Relaxed structures from a DFT study of La on B's site in BN (P63/mmc)

They can include metastable forms and reference structures, such as a clean host or a free molecule. Learned potentials proposed many of the starting structures, and made any amorphous part.

A periodic cell (B47LaN48, charge -3, net moment 1 μB), relaxed in HSE06 with forces of up to 0.25 eV/Å left:
96
Lattice="3.7508 -6.4965 6.5286 -7.5016 0 6.5286 -5.001 -8.662 0" pbc="T T T"
La -4.505 -7.554 0.414
N -4.993 -5.661 1.7
N -6.347 -7.993 1.826
B -1.278 -5.055 1.813
B -3.773 -5.014 1.843
N -3.758 -3.563 1.789
N -1.26 -3.601 1.774
B -2.515 -2.874 1.797
B -0.011 -2.871 1.811
N -2.537 -1.452 1.803
B -1.297 -0.708 1.918
B -2.506 -7.271 2.013
N -2.511 -5.764 1.95
N -0.001 -1.442 1.993
B -3.701 -9.414 2.192
N -3.547 -8.076 2.716
B -3.738 -7.947 4.298
N -5.016 -7.209 4.727
N -2.514 -11.552 4.846
N -3.762 -9.398 4.83
N -1.258 -9.382 4.85
B -8.759 -7.926 4.827
B -6.241 -7.922 4.816
N -2.489 -7.202 4.81
B -5.005 -5.796 4.818
B -5.014 -1.439 4.828
B -3.761 -12.27 4.888
B -7.505 -10.095 4.905
B -4.996 -10.097 4.901
B -2.523 -10.107 4.859
N -8.762 -9.377 4.857
N -6.261 -9.377 4.893
B -1.262 -7.926 4.861
N -7.513 -7.209 4.893
N 0.003 -7.215 4.901
B -7.504 -5.771 4.874
B -2.5 -5.786 4.876
B 0.003 -5.765 4.905
N -6.258 -5.051 4.903
N -3.757 -5.048 4.878
N 1.237 -5.045 4.853
B -6.256 -3.616 4.881
B -3.758 -3.614 4.913
N -5.011 -2.884 4.9
N -2.511 -2.88 4.949
N -5.012 -11.548 4.959
N -1.252 -5.045 4.952
B -1.255 -3.606 4.96
N -2.523 -5.764 8.02
B -3.77 -5.047 8.049
N -6.257 -12.267 8.082
B -4.989 -11.554 8.107
B -7.502 -11.547 8.09
N -7.495 -10.109 8.133
N -5.005 -10.102 8.102
B -6.249 -9.382 8.109
B -3.761 -9.365 8.109
N -6.249 -7.938 8.117
N -3.767 -7.924 8.076
N -1.274 -7.923 8.135
B -5.012 -7.206 8.077
B -2.519 -7.206 8.058
N -5.021 -5.764 8.07
B -1.27 -5.049 8.081
N -3.755 -3.605 8.066
B -3.757 -13.738 8.228
N -3.754 -12.268 8.152
B -2.48 -11.53 8.191
N -2.523 -10.068 8.187
B -1.265 -9.364 8.209
B -7.501 -7.221 8.224
B -0.021 -7.211 8.209
N -7.511 -5.769 8.246
N -0.043 -5.772 8.174
B -6.272 -5.044 8.174
N -6.261 -3.601 8.218
B -5.003 -2.888 8.187
N -9.983 -10.125 8.322
B -8.736 -9.383 8.277
N -8.71 -7.952 8.336
B -7.512 -14.425 11.019
N -8.762 -13.707 10.973
N -6.252 -13.702 11.219
N -2.509 -7.223 11.221
B -8.76 -12.283 11.271
B -6.252 -12.258 11.276
N -7.497 -11.537 11.261
B -7.512 -10.102 11.348
B -3.763 -7.95 11.276
N -5.004 -7.234 11.279
N -5.004 -11.543 11.376
B -5.009 -10.103 11.38
N -6.254 -9.383 11.377
N -3.755 -9.388 11.377
B -6.25 -7.936 11.368
B -4.982 -5.757 11.362

A periodic cell (B47LaN48, charge +2, net moment 2 μB), relaxed in DD-RSH-CAM with forces of up to 0.29 eV/Å left:
96
Lattice="3.7508 -6.4965 6.5286 -7.5016 0 6.5286 -5.001 -8.662 0" pbc="T T T"
B -3.744 -5.017 1.295
N 0.003 -1.46 1.342
B -1.27 -0.787 1.25
N -3.598 -8.026 1.352
N -2.498 -5.768 1.392
B -1.243 -5.048 1.534
N -1.249 -3.611 1.52
B -2.499 -2.895 1.471
B 0.003 -2.905 1.505
La -5.073 -7.121 2.989
N 1.246 -5.051 4.843
B -3.753 -12.269 4.871
N -5.005 -11.542 4.94
N -2.504 -11.543 4.856
B -2.495 -10.107 4.935
N -8.747 -9.384 4.932
N -1.253 -9.382 4.892
B -1.247 -7.946 4.943
N -0.007 -7.22 4.866
B -0.003 -5.776 4.881
N -4.998 -2.891 4.941
B -5.001 -1.444 4.886
B -7.508 -10.109 4.997
B -8.754 -7.947 4.951
N -1.258 -5.053 4.952
B -6.248 -3.603 4.963
B -3.753 -3.602 5.005
B -1.254 -3.608 4.95
N -2.503 -2.886 4.962
B -5.002 -10.115 5.075
N -6.25 -9.374 5.128
N -3.755 -9.372 5.089
N -7.485 -7.223 5.098
N -2.513 -7.221 5.1
B -7.508 -5.77 5.067
B -2.492 -5.77 5.09
N -6.24 -5.062 5.116
N -3.759 -5.06 5.142
B -3.724 -7.958 5.349
B -6.276 -7.958 5.373
B -5 -5.743 5.394
N -4.999 -7.219 5.498
N -2.663 -14.516 7.786
B -3.837 -13.691 7.813
N -1.26 -12.17 7.78
B -2.52 -11.499 7.842
B -11.223 -9.46 7.841
N -3.761 -12.257 7.931
B -9.923 -7.201 7.872
N -9.982 -10.133 8.037
N -2.517 -10.077 8.023
N 0.001 -10.087 7.965
B -1.255 -9.373 8.034
N 1.233 -7.954 7.95
B -0.017 -7.22 8.017
N -0.04 -5.773 8
B -5.016 -11.538 8.104
B -8.737 -9.392 8.102
N -8.718 -7.943 8.064
N -1.254 -7.937 8.113
B -1.277 -5.044 8.136
N -6.253 -3.612 8.148
B -4.994 -2.91 8.148
N -6.256 -12.267 8.16
B -7.504 -11.549 8.198
N -7.5 -10.106 8.192
N -5.004 -10.102 8.185
B -6.252 -9.384 8.227
B -3.762 -9.369 8.167
N -6.246 -7.94 8.248
N -3.752 -7.932 8.239
B -7.482 -7.211 8.186
B -2.501 -7.215 8.201
N -7.504 -5.771 8.172
N -2.51 -5.775 8.214
B -6.254 -5.051 8.216
B -3.754 -5.052 8.248
N -3.748 -3.614 8.213
B -5 -7.213 8.273
N -5.006 -5.771 8.257
B -7.502 -14.437 11.347
N -8.749 -13.716 11.318
N -5 -7.221 11.346
B -4.999 -5.774 11.336
N -6.241 -13.718 11.396
B -8.751 -12.274 11.352
B -6.247 -12.273 11.389
N -7.497 -11.552 11.358
N -4.99 -11.555 11.442
B -7.497 -10.109 11.37
B -4.998 -10.108 11.392
N -6.248 -9.387 11.359
N -3.743 -9.392 11.395
B -6.252 -7.943 11.356
B -3.748 -7.944 11.354
N -2.496 -7.221 11.367

A periodic cell (B47LaN48, charge +1, net moment 1 μB), relaxed in DD-RSH-CAM:
96
Lattice="3.7508 -6.4965 6.5286 -7.5016 0 6.5286 -5.001 -8.662 0" pbc="T T T"
B -1.259 -0.801 1.248
N -3.634 -8.028 1.279
B -3.77 -5.012 1.394
N 0.015 -1.452 1.397
N -2.523 -5.789 1.503
N -3.749 -3.575 1.49
B -2.502 -2.891 1.515
B 0 -2.9 1.547
B -1.267 -5.063 1.592
N -1.254 -3.615 1.569
La -4.997 -7.259 2.842
N 1.245 -5.049 4.833
B -3.751 -12.268 4.873
N -5.005 -11.542 4.936
N -2.504 -11.543 4.867
B -2.494 -10.108 4.948
N -8.749 -9.383 4.924
N -1.252 -9.382 4.909
B -1.246 -7.944 4.95
N -0.006 -7.218 4.871
B -0.002 -5.774 4.875
N -1.256 -5.051 4.942
B -1.254 -3.606 4.941
N -4.999 -2.889 4.932
N -2.503 -2.884 4.95
B -5.004 -1.442 4.886
B -7.509 -10.105 4.983
B -8.756 -7.943 4.952
B -6.25 -3.603 4.958
B -3.754 -3.602 4.987
B -5.001 -10.112 5.064
N -6.249 -9.373 5.096
N -3.753 -9.374 5.086
N -7.489 -7.22 5.078
N -2.509 -7.219 5.091
B -7.507 -5.769 5.054
B -2.494 -5.768 5.067
N -6.245 -5.056 5.096
N -3.756 -5.056 5.107
B -3.727 -7.953 5.313
B -6.272 -7.949 5.31
B -5.002 -5.747 5.313
N -4.998 -7.215 5.424
N -2.732 -14.555 7.64
B -3.84 -13.67 7.81
N -1.278 -12.14 7.864
B -2.503 -11.473 7.922
B -11.182 -9.422 7.873
B -9.961 -7.255 7.914
N -3.757 -12.246 7.969
N -9.963 -10.153 8.034
N 1.234 -7.95 7.98
B -0.016 -7.214 8.035
N -0.038 -5.767 8.017
B -5.009 -11.534 8.124
N -2.523 -10.048 8.06
B -8.731 -9.398 8.095
B -1.255 -9.359 8.07
N -8.709 -7.954 8.055
N -1.257 -7.922 8.133
B -1.273 -5.04 8.148
B -4.987 -2.911 8.144
N -6.251 -12.265 8.171
B -7.499 -11.55 8.201
N -7.489 -10.112 8.192
N -5.001 -10.096 8.195
B -6.249 -9.382 8.225
B -3.762 -9.353 8.176
N -6.244 -7.938 8.238
N -3.758 -7.918 8.236
B -7.489 -7.22 8.177
B -2.505 -7.205 8.207
N -7.512 -5.775 8.187
N -5.01 -5.765 8.25
N -2.508 -5.768 8.217
B -6.264 -5.051 8.219
B -3.755 -5.052 8.244
N -6.254 -3.613 8.162
N -3.743 -3.62 8.21
B -5.005 -7.204 8.262
N -8.752 -13.714 11.338
N -5.001 -7.221 11.342
B -4.999 -5.773 11.345
B -7.503 -14.435 11.377
N -6.243 -13.716 11.398
B -8.751 -12.274 11.38
B -6.25 -12.273 11.405
N -4.994 -11.553 11.447
N -7.498 -11.55 11.377
B -7.499 -10.109 11.39
B -4.999 -10.107 11.403
N -6.249 -9.386 11.373
N -3.746 -9.389 11.4
B -6.252 -7.942 11.361
B -3.748 -7.941 11.358
N -2.498 -7.22 11.364

A periodic cell (B47LaN48), relaxed in DD-RSH-CAM with forces of up to 0.52 eV/Å left:
96
Lattice="3.7508 -6.4965 6.5286 -7.5016 0 6.5286 -5.001 -8.662 0" pbc="T T T"
N -3.588 -8.034 1.187
B -1.306 -0.738 1.325
B -3.763 -5 1.356
N 0.001 -1.433 1.447
N -2.508 -5.784 1.468
N -3.751 -3.572 1.492
B -2.509 -2.883 1.522
N -2.534 -1.465 1.471
B -1.262 -5.054 1.583
N -1.254 -3.606 1.578
B -0.003 -2.877 1.57
La -4.98 -7.262 2.694
B -3.75 -12.271 4.884
N -5.005 -11.544 4.935
N -2.504 -11.544 4.867
B -2.495 -10.109 4.942
N -8.75 -9.383 4.919
N -1.252 -9.383 4.905
B -8.758 -7.942 4.939
N -0.005 -7.218 4.88
B 0.001 -5.774 4.891
N -1.255 -5.052 4.941
N 1.245 -5.049 4.851
B -1.253 -3.608 4.941
N -5 -2.889 4.928
N -2.503 -2.885 4.946
B -5.005 -1.441 4.885
B -7.51 -10.105 4.975
B -5.003 -10.113 5.047
B -1.245 -7.945 4.951
B -7.508 -5.77 5.031
B -6.25 -3.603 4.953
B -3.754 -3.602 4.981
N -6.251 -9.378 5.082
N -3.754 -9.376 5.064
N -7.495 -7.219 5.058
N -2.506 -7.219 5.078
B -2.494 -5.769 5.057
N -6.247 -5.056 5.073
N -3.755 -5.055 5.09
B -6.271 -7.948 5.256
B -3.734 -7.95 5.26
B -5.003 -5.754 5.263
N -5.002 -7.217 5.369
N -2.657 -14.511 7.737
N -1.263 -12.102 7.773
B -3.813 -13.741 7.877
B -2.508 -11.486 7.903
B -11.188 -9.419 7.859
B -9.941 -7.258 7.875
N -3.753 -12.272 8.012
N -9.96 -10.153 8.036
B -0.023 -7.219 8.048
N -0.062 -5.779 8.025
B -4.997 -11.555 8.14
N -2.528 -10.053 8.056
B -8.727 -9.4 8.092
B -1.261 -9.364 8.068
N -8.691 -7.954 8.055
N -1.269 -7.93 8.138
B -1.28 -5.054 8.146
B -4.986 -2.909 8.15
N -6.253 -12.275 8.175
B -7.495 -11.557 8.202
N -7.486 -10.117 8.193
N -4.999 -10.107 8.198
B -6.244 -9.391 8.224
B -3.764 -9.361 8.176
N -6.237 -7.944 8.24
N -3.762 -7.923 8.236
B -7.478 -7.222 8.176
B -2.51 -7.211 8.206
N -7.508 -5.776 8.184
N -5.016 -5.767 8.246
N -2.523 -5.774 8.212
B -3.761 -5.056 8.243
B -6.267 -5.045 8.217
N -6.254 -3.607 8.167
N -3.743 -3.623 8.21
B -5.004 -7.207 8.257
N -8.751 -13.713 11.349
B -7.505 -14.434 11.392
N -6.244 -13.714 11.386
B -8.751 -12.276 11.393
B -6.251 -12.272 11.396
N -4.995 -11.551 11.436
N -7.498 -11.549 11.372
B -7.498 -10.109 11.39
B -4.999 -10.106 11.404
N -6.249 -9.385 11.378
N -3.747 -9.388 11.404
B -6.249 -7.94 11.379
B -3.75 -7.939 11.372
N -5.001 -7.22 11.361
N -2.499 -7.22 11.368
B -4.997 -5.772 11.389

A periodic cell (B47LaN48, charge -1, net moment 1 μB), relaxed in DD-RSH-CAM with forces of up to 0.29 eV/Å left:
96
Lattice="3.7508 -6.4965 6.5286 -7.5016 0 6.5286 -5.001 -8.662 0" pbc="T T T"
B -1.254 -5.054 1.72
N -1.242 -3.605 1.69
B -2.494 -2.874 1.726
B 0.008 -2.871 1.673
N -2.515 -1.455 1.729
N -3.735 -3.563 1.791
N 0.016 -1.433 1.77
B -1.283 -0.716 1.849
B -3.678 -9.413 1.892
B -2.434 -7.26 1.949
N -2.498 -5.776 1.867
N -6.371 -7.999 1.965
B -3.76 -4.99 1.975
N -3.579 -8.04 2.074
N -5.008 -5.588 2.117
N -2.511 -11.567 4.721
N 1.216 -5.054 4.723
B -3.78 -12.287 4.755
B -2.516 -10.118 4.834
B -8.761 -7.949 4.831
B -0.015 -5.777 4.823
B -5.019 -1.451 4.832
N -5.018 -11.556 4.858
B -7.515 -10.112 4.907
B -5.015 -10.113 4.896
N -8.771 -9.39 4.865
N -6.266 -9.394 4.923
N -3.761 -9.399 4.909
N -1.265 -9.397 4.85
B -6.26 -7.947 4.903
B -3.766 -7.948 4.906
B -1.262 -7.946 4.888
N -7.52 -7.227 4.905
N -2.511 -7.227 4.933
N -0.013 -7.228 4.852
B -7.514 -5.785 4.898
B -5.015 -5.789 4.92
B -2.516 -5.783 4.929
N -6.269 -5.062 4.938
N -1.268 -5.059 4.895
B -6.268 -3.622 4.895
B -3.767 -3.618 4.931
B -1.267 -3.618 4.895
N -5.019 -2.892 4.903
N -2.517 -2.893 4.927
N -5.015 -7.229 4.95
N -3.765 -5.059 4.952
La -1.114 -13.627 7.02
N -6.237 -12.268 8.115
B -7.482 -11.552 8.093
N -7.473 -10.113 8.124
N -4.988 -10.099 8.139
B -6.231 -9.381 8.118
N -6.226 -7.937 8.11
N -3.75 -7.917 8.096
B -4.992 -7.203 8.084
B -2.497 -7.209 8.099
N -5.004 -5.765 8.066
N -2.506 -5.771 8.073
B -3.751 -5.056 8.062
B -6.253 -5.045 8.12
B -1.26 -5.05 8.128
N -6.243 -3.605 8.136
N -3.731 -3.62 8.074
B -4.976 -2.906 8.137
B -4.977 -11.548 8.173
N -9.949 -10.151 8.245
B -8.717 -9.395 8.221
B -3.752 -9.352 8.162
N -1.253 -7.924 8.157
B -7.466 -7.217 8.182
B -0.003 -7.212 8.212
N -7.496 -5.772 8.169
N -0.04 -5.771 8.229
N -3.736 -12.261 8.302
N -2.517 -10.043 8.277
B -1.247 -9.358 8.254
N -8.68 -7.951 8.289
B -3.778 -13.739 8.372
B -2.491 -11.476 8.452
N -8.759 -13.72 10.944
B -7.506 -14.447 11.052
B -8.763 -12.274 11.051
N -6.268 -13.723 11.241
N -7.516 -11.562 11.225
N -5.019 -7.252 11.24
N -2.519 -7.221 11.241
B -6.259 -12.277 11.268
B -7.518 -10.113 11.329
B -6.263 -7.953 11.327
B -3.779 -7.96 11.27
B -5.01 -5.783 11.292
N -5.018 -11.561 11.379
B -5.018 -10.118 11.372
N -6.269 -9.401 11.356
N -3.767 -9.398 11.37

A periodic cell (B47LaN48, charge -2, net moment 2 μB), relaxed in DD-RSH-CAM with forces of up to 0.24 eV/Å left:
96
Lattice="3.7508 -6.4965 6.5286 -7.5016 0 6.5286 -5.001 -8.662 0" pbc="T T T"
B -0.005 -2.886 1.642
B -3.718 -9.393 1.698
N -1.255 -3.624 1.707
B -2.511 -2.901 1.727
N -2.527 -1.478 1.689
N -0.001 -1.454 1.66
B -1.281 -0.723 1.727
N -6.369 -8.004 1.822
N -3.632 -8.006 1.765
B -1.267 -5.069 1.771
N -3.757 -3.6 1.843
B -2.467 -7.271 1.88
N -2.509 -5.784 1.973
B -3.757 -5.002 2.214
N -5.007 -5.538 2.734
B -5.009 -5.761 4.332
N -2.508 -11.556 4.713
N -5.008 -7.233 4.74
B -3.771 -12.275 4.762
B -2.515 -10.106 4.817
N -1.261 -9.387 4.841
B -8.749 -7.94 4.846
B -6.238 -7.933 4.817
B -3.777 -7.932 4.812
N -6.28 -5.048 4.826
N -3.735 -5.042 4.823
N 1.23 -5.049 4.759
N -5.007 -11.549 4.872
B -7.504 -10.103 4.926
B -5.008 -10.103 4.881
N -8.762 -9.385 4.889
N -6.256 -9.387 4.913
N -3.757 -9.391 4.876
B -1.265 -7.936 4.87
N -7.51 -7.219 4.86
N -2.507 -7.219 4.864
N -0.01 -7.219 4.879
B -7.501 -5.769 4.863
B -2.514 -5.767 4.88
B -0.009 -5.771 4.859
N -1.251 -5.049 4.926
B -6.267 -3.629 4.88
B -3.752 -3.623 4.904
B -1.257 -3.609 4.922
N -5.009 -2.893 4.89
B -5.01 -1.455 4.859
N -2.501 -2.882 4.957
La -1.294 -13.175 7.027
B -7.491 -11.568 8.108
N -7.487 -10.127 8.138
B -6.239 -9.403 8.15
N -6.237 -7.958 8.132
N -3.759 -7.941 8.108
B -5.002 -7.224 8.089
B -2.51 -7.229 8.114
N -5.016 -5.785 8.076
N -2.521 -5.789 8.083
B -6.265 -5.064 8.112
B -3.765 -5.072 8.063
N -6.254 -3.623 8.121
N -3.742 -3.632 8.072
B -4.992 -2.914 8.111
N -6.246 -12.287 8.16
N -9.973 -10.151 8.183
N -4.996 -10.12 8.206
B -8.737 -9.406 8.194
B -3.753 -9.379 8.217
N -1.265 -7.945 8.176
B -7.48 -7.236 8.2
B -0.014 -7.232 8.214
N -7.511 -5.789 8.187
B -1.275 -5.07 8.165
B -4.983 -11.57 8.268
B -1.263 -9.375 8.324
N -8.698 -7.965 8.284
N -0.057 -5.794 8.262
B -3.789 -13.763 8.394
N -2.519 -10.069 8.366
N -3.748 -12.285 8.454
B -2.484 -11.502 8.653
N -8.756 -13.724 11.023
B -8.757 -12.276 11.056
B -7.505 -14.451 11.205
N -7.512 -11.552 11.243
N -6.259 -13.713 11.303
B -6.252 -12.27 11.305
N -5.011 -7.236 11.325
N -2.512 -7.231 11.307
B -5.002 -5.778 11.303
N -5.02 -11.55 11.424
B -7.514 -10.105 11.35
B -5.014 -10.109 11.426
N -6.267 -9.388 11.409
N -3.768 -9.389 11.437
B -3.767 -7.954 11.352
B -6.26 -7.942 11.386

A periodic cell (B47LaN48, charge -3, net moment 1 μB), relaxed in DD-RSH-CAM:
96
Lattice="3.7508 -6.4965 6.5286 -7.5016 0 6.5286 -5.001 -8.662 0" pbc="T T T"
La -4.495 -7.537 0.433
N -4.998 -5.652 1.716
N -6.353 -7.992 1.83
B -1.279 -5.056 1.814
B -3.777 -5.012 1.845
N -3.756 -3.564 1.785
N -1.26 -3.6 1.776
B -2.516 -2.873 1.793
B -0.01 -2.871 1.813
N -2.534 -1.454 1.799
N -2.512 -5.763 1.945
B -1.3 -0.703 1.914
B -2.503 -7.274 2.015
N -0.002 -1.441 1.986
B -3.701 -9.415 2.198
N -3.546 -8.076 2.715
B -3.737 -7.948 4.29
N -5.017 -7.207 4.714
N -2.515 -11.553 4.834
B -2.524 -10.109 4.844
N -8.761 -9.376 4.848
N -3.762 -9.403 4.814
N -1.259 -9.382 4.84
B -8.759 -7.926 4.821
B -6.24 -7.921 4.797
B -1.261 -7.925 4.847
N -2.486 -7.202 4.798
B -5.008 -5.795 4.803
N 1.237 -5.045 4.841
B -5.012 -1.44 4.826
B -3.763 -12.27 4.872
N -5.014 -11.548 4.939
B -7.504 -10.095 4.89
B -4.997 -10.098 4.883
N -6.261 -9.377 4.875
N -7.513 -7.209 4.874
N 0.005 -7.215 4.887
B -7.505 -5.771 4.857
B -2.499 -5.786 4.862
B 0.004 -5.765 4.89
N -6.261 -5.049 4.884
N -3.757 -5.05 4.865
N -1.251 -5.046 4.935
B -6.256 -3.614 4.867
B -3.756 -3.616 4.898
B -1.255 -3.608 4.942
N -5.009 -2.885 4.887
N -2.51 -2.881 4.932
N -2.525 -5.768 8.041
N -6.258 -12.269 8.093
B -4.991 -11.553 8.115
B -7.503 -11.55 8.107
N -7.493 -10.111 8.149
N -5.004 -10.1 8.109
B -6.248 -9.382 8.122
B -3.76 -9.361 8.117
N -6.246 -7.938 8.133
N -3.766 -7.92 8.092
N -1.269 -7.924 8.145
B -5.011 -7.206 8.095
B -2.515 -7.209 8.075
N -5.021 -5.764 8.091
B -1.273 -5.052 8.093
B -3.77 -5.049 8.07
N -3.756 -3.609 8.088
B -3.76 -13.74 8.233
N -3.757 -12.267 8.161
B -2.482 -11.525 8.2
N -2.524 -10.063 8.189
B -1.264 -9.365 8.21
B -7.5 -7.225 8.237
B -0.018 -7.21 8.212
N -0.046 -5.771 8.177
B -6.274 -5.046 8.187
N -6.26 -3.603 8.229
B -5.002 -2.889 8.207
N -9.983 -10.128 8.343
B -8.734 -9.386 8.297
N -7.512 -5.772 8.253
N -8.706 -7.956 8.351
B -7.515 -14.424 11.036
N -8.762 -13.708 10.989
N -6.255 -13.703 11.229
N -2.508 -7.221 11.235
B -8.76 -12.283 11.283
B -6.253 -12.258 11.277
N -7.496 -11.537 11.265
B -7.513 -10.101 11.34
B -3.761 -7.949 11.28
N -5.002 -7.236 11.284
N -5.005 -11.542 11.362
B -5.01 -10.102 11.368
N -6.255 -9.383 11.367
N -3.755 -9.388 11.366
B -6.249 -7.936 11.361
B -4.984 -5.759 11.365

A periodic cell (B47LaN48, charge -4), relaxed in DD-RSH-CAM with forces of up to 0.12 eV/Å left:
96
Lattice="3.7508 -6.4965 6.5286 -7.5016 0 6.5286 -5.001 -8.662 0" pbc="T T T"
B -3.718 -9.376 1.705
N -1.252 -3.621 1.715
B -2.519 -2.9 1.723
B -0.007 -2.879 1.651
N -2.531 -1.474 1.687
N 0 -1.448 1.672
B -1.285 -0.707 1.73
N -3.629 -8.002 1.809
B -1.263 -5.073 1.786
N -3.759 -3.598 1.811
N -6.37 -7.998 1.851
B -2.466 -7.27 1.883
N -2.481 -5.791 1.983
B -3.78 -5.044 2.098
N -5.008 -5.543 2.713
B -5.01 -5.755 4.272
N -2.513 -11.556 4.708
N -5.006 -7.231 4.72
B -3.771 -12.278 4.771
B -2.515 -10.119 4.828
N -1.262 -9.387 4.839
B -8.756 -7.932 4.843
B -6.236 -7.93 4.798
B -3.779 -7.934 4.797
N -6.275 -5.053 4.814
N -3.738 -5.046 4.805
N 1.22 -5.046 4.765
N -5.012 -11.547 4.872
B -7.51 -10.102 4.919
B -5.01 -10.102 4.88
N -8.763 -9.386 4.889
N -6.259 -9.387 4.909
N -3.76 -9.392 4.883
B -1.263 -7.938 4.868
N -7.505 -7.22 4.853
N -2.51 -7.22 4.858
N -0.011 -7.22 4.887
B -7.496 -5.769 4.85
B -2.518 -5.766 4.857
B -0.003 -5.765 4.853
N -1.256 -5.048 4.908
B -6.267 -3.637 4.875
B -3.757 -3.629 4.886
B -1.26 -3.609 4.909
N -5.01 -2.899 4.886
N -2.505 -2.883 4.947
B -5.024 -1.455 4.867
La -1.254 -13.117 6.934
N -3.747 -3.626 8.043
B -7.495 -11.571 8.1
N -7.483 -10.128 8.13
N -6.235 -7.956 8.134
N -3.761 -7.942 8.119
B -4.998 -7.222 8.104
B -2.514 -7.225 8.121
N -5.013 -5.784 8.084
N -2.524 -5.786 8.083
B -6.26 -5.06 8.13
B -3.766 -5.067 8.073
N -6.252 -3.618 8.123
B -4.994 -2.907 8.098
N -6.256 -12.287 8.161
N -9.971 -10.145 8.17
N -4.999 -10.12 8.221
B -8.732 -9.406 8.185
B -6.236 -9.403 8.156
B -3.745 -9.385 8.229
N -1.272 -7.942 8.171
B -7.478 -7.235 8.202
B -0.021 -7.231 8.206
N -7.499 -5.788 8.199
B -1.279 -5.071 8.175
B -4.987 -11.578 8.29
N -2.519 -10.074 8.344
B -1.265 -9.38 8.303
N -8.693 -7.967 8.276
N -0.063 -5.795 8.259
B -3.788 -13.765 8.404
N -3.774 -12.292 8.475
B -2.465 -11.547 8.547
N -8.759 -13.724 10.973
B -8.755 -12.297 11.029
N -7.506 -11.552 11.235
N -6.247 -13.707 11.312
B -6.248 -12.273 11.312
B -7.539 -14.428 11.359
N -5.013 -11.549 11.426
B -7.511 -10.117 11.365
B -5.012 -10.112 11.438
N -6.266 -9.391 11.426
N -3.766 -9.397 11.448
B -3.766 -7.955 11.388
B -6.249 -7.94 11.408
N -5.01 -7.239 11.376
N -2.515 -7.241 11.354
B -4.973 -5.753 11.444

A periodic cell (B47LaN48, charge -3, net moment 3 μB), relaxed in DD-RSH-CAM:
96
Lattice="3.7508 -6.4965 6.5286 -7.5016 0 6.5286 -5.001 -8.662 0" pbc="T T T"
La -4.569 -7.524 0.484
N -1.258 -3.604 1.744
N -5.009 -5.653 1.8
B -1.275 -5.057 1.784
N -3.755 -3.573 1.764
B -2.517 -2.878 1.755
B -0.007 -2.86 1.779
N -2.536 -1.46 1.751
N -6.37 -7.994 1.877
N -2.51 -5.783 1.94
B -3.784 -5.019 1.86
N 0.003 -1.428 1.931
B -1.298 -0.714 1.874
B -3.684 -9.379 2.103
B -2.468 -7.265 2.136
N -3.538 -8.06 2.739
B -3.736 -7.947 4.31
N -5.017 -7.208 4.733
N -2.509 -11.554 4.824
B -2.523 -10.104 4.832
N -3.76 -9.401 4.823
N -1.259 -9.378 4.824
B -8.757 -7.925 4.839
B -6.24 -7.922 4.805
N -2.485 -7.199 4.821
B -5.008 -5.795 4.82
N 1.241 -5.047 4.797
B -5.012 -1.444 4.846
B -3.757 -12.267 4.85
N -5.008 -11.55 4.928
B -7.502 -10.095 4.892
B -4.993 -10.097 4.876
N -8.763 -9.377 4.861
N -6.259 -9.379 4.871
B -1.262 -7.925 4.852
N -7.512 -7.209 4.889
N 0.003 -7.212 4.87
B -7.506 -5.771 4.88
B -2.499 -5.785 4.883
B 0 -5.769 4.873
N -6.259 -5.051 4.907
N -3.755 -5.05 4.881
N -1.248 -5.044 4.937
B -6.258 -3.615 4.894
B -3.755 -3.616 4.91
B -1.252 -3.606 4.938
N -5.008 -2.887 4.905
N -2.507 -2.882 4.932
N -2.526 -5.769 8.038
N -6.258 -12.271 8.099
B -7.5 -11.551 8.112
B -4.995 -11.552 8.134
N -7.488 -10.111 8.143
N -5.005 -10.1 8.115
B -6.248 -9.382 8.113
B -3.763 -9.361 8.123
N -6.25 -7.937 8.107
N -3.768 -7.92 8.089
N -1.273 -7.929 8.139
B -5.012 -7.205 8.081
B -2.517 -7.21 8.075
N -5.022 -5.763 8.082
B -1.275 -5.054 8.098
B -3.768 -5.049 8.063
N -3.749 -3.613 8.089
N -3.763 -12.265 8.201
N -2.527 -10.063 8.202
B -1.265 -9.37 8.206
B -7.5 -7.221 8.211
B -0.021 -7.215 8.198
N -7.512 -5.771 8.225
N -0.05 -5.774 8.18
B -6.271 -5.039 8.165
N -6.257 -3.6 8.217
B -4.991 -2.888 8.214
B -3.771 -13.738 8.27
B -2.49 -11.523 8.252
B -8.73 -9.397 8.302
N -9.958 -10.14 8.364
N -8.714 -7.953 8.35
N -8.763 -13.709 11.008
B -7.497 -14.442 11.059
B -8.756 -12.275 11.245
N -7.499 -11.53 11.222
N -5.011 -7.228 11.228
B -5.003 -5.769 11.23
N -6.253 -13.699 11.264
B -6.254 -12.262 11.3
B -7.512 -10.1 11.312
B -6.252 -7.935 11.33
B -3.755 -7.947 11.307
N -2.511 -7.229 11.259
N -5.005 -11.541 11.388
B -5.008 -10.102 11.378
N -6.256 -9.38 11.353
N -3.757 -9.39 11.394
